First-principles data

At the DFT (PBE) level, ZrPtSi (space group F-43m) (-0.5% biaxial strain in the (001) plane) shows a volume of 19.1 Å³/atom. In experiments on unstrained ZrPtSi (Pnma), the volume is 16.17 Å³/atom (295 K, diffraction).
According to RPBE, NbMoN2 (space group P63/mmc) has a calculated band gap of 0.00 eV.
At the DFT (PBEsol) level, rock salt lead selenide (space group Fm-3m) (under uniaxial strain of -1.6% in the [110] direction) shows a density of 8.407 g/cm³, a mean distance to the nearest neighbour of 3.043 Å, a shortest distance from Se to its first shell of neighbours of 3.043 Å, a longest distance from Se to its first shell of neighbours of 3.053 Å and a mean transverse strain of 0.521 %. As measured, unstrained PbSe (cubic, Fm-3m) has a density of 8.15 g/cm³.
According to PBE+D3, ordered Ge0.25Si0.75O2 (space group Cmmm) (+3% equibiaxial strain in (001)) has a calculated smallest direct gap of 3.623 eV.
According to DFT (PBEsol), vanadium pentoxide (space group I4/mmm) (under 7.5 GPa pressure) has a lattice constant a of 4.903 Å, a lattice constant c of 8.417 Å, a density of 2.985 g/cm³, a mean distance to the nearest neighbour of 1.749 Å and a mean distance from the V site to its 5 nearest neighbours of 1.764 Å. As measured, V2O5 (Pmmn) at ambient pressure has a density of 3.357 g/cm³.
According to LAK, YLu2ScO6 (space group R3) has a hole mass (harmonic mean over directions) of 1.261 m_e.
According to PW91, ScNbSi2 (space group Pmc21) (-1.5% equibiaxial strain in (001)) has a density of states within about 0.2 eV of the Fermi level of 0.269 states/eV per atom.
At the DFT (r2SCAN) level, SnGeO4 (space group Cmmm) (+2.4% uniaxial strain along [010], other dimensions held) (remark: without LO-TO splitting) shows a highest zone-center phonon frequency of 781 cm-1.
According to DFT (PBEsol), silica (space group Ima2) (+2% equibiaxial strain in (001)) has a calculated band gap of 5.59 eV. As measured, unstrained SiO2 (amorphous, fused silica) has a band gap of 9.0 eV (298 K).
According to DFT (PBEsol), In2GaP3 (space group Imm2) (under uniaxial strain of +0.8% in the [010] direction) has a mean electron effective mass of 0.06 m_e.
At the DFT (PBEsol) level, a sheet of ZrNCl (-1.5% uniaxial strain in its plane, at right angles to a shortest lattice vector) shows an ionization energy of 6.63 eV.
At the DFT (PBE) level, Sc2Ni17C3 (space group R-3m) shows a net magnetic moment of 0.00 μB/atom.